First-principles data

HSE06+D3 predicts that InSeS [C2/m] has a calculated lowest direct bandgap of 1.378 eV, a G<sub>Hill</sub> of 24.53 GPa, a Hill-averaged Young's modulus of 62.39 GPa and a ν<sub>H</sub> of 0.272.
DFT-r2SCAN predicts that pyrochlore Y<sub>2</sub>Zr<sub>2</sub>O<sub>7</sub> (+3.6% uniaxial strain along [001]) has a calculated lowest direct bandgap of 3.312 eV.
HSE06+D3 gives ordered TiSnS<sub>3.5</sub>Se<sub>0.5</sub> [P3m1] (on the lattice of Hf2Sn2S7Se) a calculated lowest direct bandgap of 1.076 eV.
DFT-r2SCAN gives MgY2SiSe6 [R-3] a calculated lowest direct bandgap of 0.985 eV.
DFT-r2SCAN gives ordered Mg<sub>0.5</sub>Cd<sub>0.25</sub>Zn<sub>0.25</sub>S [P3m1] (+2.4% biaxial strain in the (0001) plane) a calculated lowest direct bandgap of 2.468 eV.
B1WC predicts that PbMgF<sub>4</sub> [Cmcm] (on the lattice of BaMgF4) has a calculated lowest direct bandgap of 6.513 eV.
r2SCAN+D3(BJ) gives C48H20Cl4 [P-1] (at 2 GPa) a calculated lowest direct bandgap of 2.186 eV.
vdW-DF3-opt2 predicts that Ca2B2SiO7 [P-421m] (-1% uniaxial strain along [100]) has a calculated lowest direct bandgap of 5.994 eV.
DFT-HSE06 gives Cu<sub>2</sub>ZrS<sub>3</sub> [Cc] a calculated lowest direct bandgap of 1.865 eV.
DFT-PBEsol gives yavapaiite-type SrGeP<sub>2</sub>O<sub>8</sub> [C2/m] (+1.2% biaxial strain in the (001) plane) a calculated lowest direct bandgap of 4.313 eV.
r2SCAN+D3(BJ) predicts that C16H12N8S2 [P-1] has a calculated lowest direct bandgap of 2.141 eV.
RS-DDH predicts that SrTiV<sub>2</sub>O<sub>8</sub> [P-3m1] (started as P-3m1) has a calculated lowest direct bandgap of 4.258 eV.
rev-vdW-DF2 gives RuO4 [C2/c] (at 6 GPa) a calculated lowest direct bandgap of 2.150 eV.
DD-r2SCANH predicts that PbZnTe<sub>2</sub> [R3m] (-2% biaxial strain in the (0001) plane) has a calculated lowest direct bandgap of 1.592 eV.
HLE17 predicts that Rb<sub>3</sub>SiTe<sub>3</sub> [C2/m] (on the lattice of K3SiTe3) has a calculated lowest direct bandgap of 2.380 eV.
DFT-HSE06 predicts that Cs<sub>2</sub>NaGaBr<sub>6</sub> [Fm-3m] (on the lattice of Cs2NaInBr6) has a calculated lowest direct bandgap of 2.692 eV.
DFT-HSE06 predicts that a nanosheet of ordered W<sub>0.5</sub>Mo<sub>0.5</sub>S<sub>1.5</sub>Se<sub>0.5</sub> (-1% uniaxial strain in its plane, at right angles to a shortest lattice vector) has a calculated lowest direct bandgap of 2.191 eV, a hole effective mass m<sub>h</sub>* harmonically averaged over directions of 0.445 mₑ, an energy relative to the unstrained structure of 1.302 meV/atom and a uniaxial membrane stress (negative in compression) of -1.446 N/m.
optB88-vdW gives LaBi3Mo4N12 [C2] a calculated lowest direct bandgap of 1.196 eV.
DFT (LDA) predicts that K<sub>2</sub>PdHg<sub>2</sub>Cl<sub>8</sub> [C2/m] has a calculated lowest direct bandgap of 1.487 eV.
DFT-HSE06 predicts that InScGe<sub>2</sub>O<sub>7</sub> [C2] has a calculated lowest direct bandgap of 4.748 eV and a hole effective mass m<sub>h</sub>* harmonically averaged over directions of 1.513 mₑ.
DFT (LDA) gives CdSbO<sub>2</sub>F [P2<sub>1</sub>/m] (+2% uniaxial strain along [010]) a calculated lowest direct bandgap of 2.034 eV.
DFT-HSE06 predicts that Zn<sub>3</sub>V<sub>2</sub>O<sub>8</sub> [R-3m] (-2% biaxial strain in the (0001) plane) has a calculated lowest direct bandgap of 4.587 eV, an energy relative to the unstrained structure of 6.113 meV/atom and a mean in-plane stress σ<sub>∥</sub> (positive = tensile) of -4.516 GPa. In the lab, unstrained Zn3V2O8 (Cmce) shows a band gap of 2.96 eV (powder, UV-vis absorption edge with integrating sphere).
DFT-r2SCAN gives α-Zn2V2O7 [C2/c] (at 1.5 GPa) a calculated lowest direct bandgap of 2.802 eV.
DFT-HSE06 gives CaV<sub>2</sub>O<sub>6</sub> [C2/m] (+1.2% biaxial strain in the (001) plane) a calculated lowest direct bandgap of 4.600 eV, an energy relative to the unstrained structure of 1.006 meV/atom and a mean in-plane stress σ<sub>∥</sub> (positive = tensile) of 0.976 GPa.